DFT results

1. ordered Ta0.5Nb0.5P [P-6m2]: PET-OMat-S (machine-learned potential) C44 183.7 GPa
2. TaMoC2 [P4/mmm], on the lattice of TaNbC2: PET-OMat-S (machine-learned potential) C44 122.1 GPa, Poisson's ratio (Voigt–Reuss–Hill average) 0.261, isotropic aggregate V_P 6.428 km s⁻¹, isotropic aggregate V_S 3.655 km s⁻¹, Debye temperature derived from elastic moduli 538.7 K
3. NbTaCr2N2 [P4mm]: PET-OMat-S (machine-learned potential) C44 109.8 GPa, Poisson's ratio (Voigt–Reuss–Hill average) 0.283, isotropic aggregate V_P 7.049 km s⁻¹, isotropic aggregate V_S 3.879 km s⁻¹, Debye temperature derived from elastic moduli 573.8 K
4. Al3Ni [Pm-3m]: DFT-PBE C44 25.87 GPa, Poisson's ratio (Voigt–Reuss–Hill average) 0.355, isotropic aggregate V_P 6.248 km s⁻¹, isotropic aggregate V_S 2.961 km s⁻¹, Debye temperature derived from elastic moduli 409.5 K
5. B1 vanadium carbide: DFT-PBEsol C44 195.3 GPa, Poisson's ratio (Voigt–Reuss–Hill average) 0.218, isotropic aggregate V_P 10.26 km s⁻¹, isotropic aggregate V_S 6.164 km s⁻¹, Debye temperature derived from elastic moduli 982.8 K [experiment: Poisson's ratio = 0.22 (cubic)]
6. YLuSbBi [R3m]: MACE-MPA-0 (machine-learned potential) C44 45.02 GPa, Poisson's ratio (Voigt–Reuss–Hill average) 0.261, isotropic aggregate V_P 3.474 km s⁻¹, isotropic aggregate V_S 1.976 km s⁻¹, Debye temperature derived from elastic moduli 210.4 K
7. Ba3ZrSn2O9 [P-3m1]: MACE-MPA-0 (machine-learned potential) C44 84.00 GPa
8. wurtzite indium nitride [P63mc]: DFT-PBEsol C44 47.66 GPa, Poisson's ratio (Voigt–Reuss–Hill average) 0.324, hardness (Vickers, empirical estimate) 8.142 GPa, isotropic aggregate V_P 5.475 km s⁻¹, isotropic aggregate V_S 2.795 km s⁻¹, Debye temperature derived from elastic moduli 374.0 K [experiment: Knoop hardness = 1140 kgf/mm², or 11.18 GPa (wurtzite), Debye temperature = 660 K (298 K); InN (P63mc): C44 = 55 GPa (film, grazing-incidence inelastic x-ray scattering)]
9. ordered Ga0.5Al0.5BN2 [P-6m2]: MACE-MPA-0+D3(BJ) (machine-learned potential) C44 18.04 GPa
10. KSr2AsCl2 [P-6m2]: PET-MAD-S 1.6 (machine-learned potential) C44 11.47 GPa, Poisson's ratio (Voigt–Reuss–Hill average) 0.302, isotropic aggregate V_P 3.682 km s⁻¹, isotropic aggregate V_S 1.961 km s⁻¹, Debye temperature derived from elastic moduli 206.1 K
11. NiZnSn2 [P-3m1]: SevenNet-l3i5 (machine-learned potential) C44 22.23 GPa, Poisson's ratio (Voigt–Reuss–Hill average) 0.348, isotropic aggregate V_P 3.530 km s⁻¹, isotropic aggregate V_S 1.706 km s⁻¹, Debye temperature derived from elastic moduli 210.3 K
12. ordered Mg0.5Hg0.5Se0.5Te0.5 [R3m]: MACE-MPA-0 (machine-learned potential) C44 10.63 GPa, Poisson's ratio (Voigt–Reuss–Hill average) 0.336, isotropic aggregate V_P 3.164 km s⁻¹, isotropic aggregate V_S 1.574 km s⁻¹, Debye temperature derived from elastic moduli 165.2 K
13. Co3Ge2 [P-6m2]: DFT-r2SCAN (remark: doubtful) C44 38.24 GPa, Poisson's ratio (Voigt–Reuss–Hill average) 0.344, isotropic aggregate V_P 5.213 km s⁻¹, isotropic aggregate V_S 2.541 km s⁻¹, Debye temperature derived from elastic moduli 363.5 K
14. NiRhCo2 [R-3m]: MACE-MPA-0 (machine-learned potential) C44 93.05 GPa, Poisson's ratio (Voigt–Reuss–Hill average) 0.277, isotropic aggregate V_P 6.015 km s⁻¹, isotropic aggregate V_S 3.339 km s⁻¹, Debye temperature derived from elastic moduli 482.1 K
15. SnGe2Te3 [P3m1]: PET-MAD-S 1.6 (machine-learned potential) C44 29.18 GPa, Poisson's ratio (Voigt–Reuss–Hill average) 0.195, isotropic aggregate V_P 2.994 km s⁻¹, isotropic aggregate V_S 1.843 km s⁻¹, Debye temperature derived from elastic moduli 195.6 K
16. HfVCN [P3m1]: SevenNet-l3i5 (machine-learned potential) C44 102.9 GPa, Poisson's ratio (Voigt–Reuss–Hill average) 0.324, isotropic aggregate V_P 6.659 km s⁻¹, isotropic aggregate V_S 3.396 km s⁻¹, Debye temperature derived from elastic moduli 516.4 K
17. In3P2As [P3m1]: MACE-MPA-0 (machine-learned potential) C44 22.00 GPa
18. ordered InP0.5As0.5 [P-4m2]: DFT-PBEsol C44 38.26 GPa, Poisson's ratio (Voigt–Reuss–Hill average) 0.291, hardness (Vickers, empirical estimate) 4.355 GPa, isotropic aggregate V_P 4.339 km s⁻¹, isotropic aggregate V_S 2.355 km s⁻¹, Debye temperature derived from elastic moduli 261.4 K
19. ordered Ga3.5Al0.5NP3 [R3m]: MACE-MPA-0 (machine-learned potential) C44 39.50 GPa
20. Ti3Hg [Pm-3m]: DFT-r2SCAN C44 64.43 GPa, Poisson's ratio (Voigt–Reuss–Hill average) 0.310, isotropic aggregate V_P 4.924 km s⁻¹, isotropic aggregate V_S 2.585 km s⁻¹, Debye temperature derived from elastic moduli 331.4 K
21. In2Ga3AlSb6 [P3m1]: DFT-PBEsol C44 20.46 GPa, Poisson's ratio (Voigt–Reuss–Hill average) 0.275, hardness (Vickers, empirical estimate) 3.753 GPa, isotropic aggregate V_P 3.854 km s⁻¹, isotropic aggregate V_S 2.146 km s⁻¹, Debye temperature derived from elastic moduli 227.3 K
22. Ba2CaSn3O9 [P4/mmm]: MACE-MPA-0 (machine-learned potential) C44 72.39 GPa, Poisson's ratio (Voigt–Reuss–Hill average) 0.257, isotropic aggregate V_P 6.243 km s⁻¹, isotropic aggregate V_S 3.572 km s⁻¹, Debye temperature derived from elastic moduli 487.5 K
23. Ga6Sb5As [P3m1]: MACE-MPA-0 (machine-learned potential) C44 22.31 GPa
24. ZrTa2Nb2N5 [R3m]: PET-OMat-S (machine-learned potential) C44 151.6 GPa
25. In2AlAs3 [P-3m1]: PET-OMAD-S (machine-learned potential) C44 41.17 GPa
26. Si3As4 [P-43m]: DFT (LDA) C44 49.07 GPa, Poisson's ratio (Voigt–Reuss–Hill average) 0.241, isotropic aggregate V_P 5.244 km s⁻¹, isotropic aggregate V_S 3.061 km s⁻¹, Debye temperature derived from elastic moduli 364.8 K
27. Pd [Fm-3m]: DFT-r2SCAN C44 60.17 GPa, Poisson's ratio (Voigt–Reuss–Hill average) 0.400, isotropic aggregate V_P 4.502 km s⁻¹, isotropic aggregate V_S 1.839 km s⁻¹, Debye temperature derived from elastic moduli 251.4 K [experiment: C44 = 72 GPa (single crystal), Poisson's ratio = 0.39 (fcc), longitudinal speed of sound = 4.68 km/s, transverse speed of sound = 1932 m/s (polycrystal, 293 K), Debye temperature = 267 K]
28. PdNi3Si2 [P-3m1]: SevenNet-0 (machine-learned potential) C44 41.50 GPa
29. HgZn5S5Te [P3m1]: Stillinger-Weber (force field) C44 19.38 GPa, Poisson's ratio (Voigt–Reuss–Hill average) 0.425, isotropic aggregate V_P 4.485 km s⁻¹, isotropic aggregate V_S 1.615 km s⁻¹, Debye temperature derived from elastic moduli 195.1 K
30. CsSrBrCl2 [P4/mmm]: PET-MAD-S 1.6 (machine-learned potential) C44 5.89 GPa
31. Mg2Cd2O3S [P4/mmm]: MACE-MPA-0 (machine-learned potential) C44 44.94 GPa
32. K4PI [R-3m]: DFT (LDA) (remark: doubtful: differences from other cells or methods may come from unequal k-meshes, smearings or other settings) C44 7.17 GPa